Simulation summary

Formula; Symmetry; System; Functional; Atomic volume [Å³ per atom]; expt.
wurtzite CdTe; P6₃mc; -; Stillinger-Weber (force field); 34; CdTe (F-43m): volume = 34.01 Å³/atom (diffraction)
hexagonal WC; P6̄m2; -; DFT (PBE); 11; volume = 10.38 Å³/atom (diffraction)
BaSnO2S; P4/mmm; -; DFT-LDA; 18; -
hexagonal BaZrS₃; P6₃/mmc; -; MACE-MPA-0 (machine-learned potential); 27; -
tetragonal GaAlSb₂; P4̄m2; -2% (001) biaxial strain; DFT (PBE); 29; -
rhombohedral Al₂AsSb; R3m; +1.5% (0001) biaxial strain; PBE+D3; 27; -
layered Li₂MnO₃; -; -; MACE-MPA-0 (machine-learned potential); 9; volume = 8.24 Å³/atom (diffraction)
In2GaTe2Se; Immm; at 2 GPa; DFT (PBEsol); 25; -